Computed values

ordered Sr0.5Ca0.5In2O4 [#160] by r2SCAN => mean vibrational wavenumber of the Sr sublattice 164 1/cm, mean vibrational wavenumber of the Ca sublattice 251 1/cm, mean vibrational wavenumber of the In sublattice 162 1/cm, mean vibrational wavenumber of the O sublattice 399 1/cm
Na2SrMgP2O8 [#15] by r2SCAN => mean force-constant self-term for Na 50 N/m, mean force-constant self-term for Sr 104 N/m, mean force-constant self-term for Mg 172 N/m, mean force-constant self-term for P 1042 N/m, mean force-constant self-term for O 333 N/m
LaTaO4 [I41/a] by r2SCAN => optical dielectric constant 4.15, ε_ion 11.5, refractive index (RI) 2.04, linear birefringence 0.035, optical reflectivity at photon energies below E_g 0.117, α_e 10.4 Å³ per formula unit; vs observed: LaTaO4 (monoclinic P21/c): electronic permittivity = 4.63 (ceramic, 300 K, infrared reflectivity fit)
cadmium oxide (CdO) [#194] by r2SCAN => one-dimensional rms displacement of Cd atoms at 298 K 0.096 Å, one-dimensional rms displacement of O atoms at 298 K 0.100 Å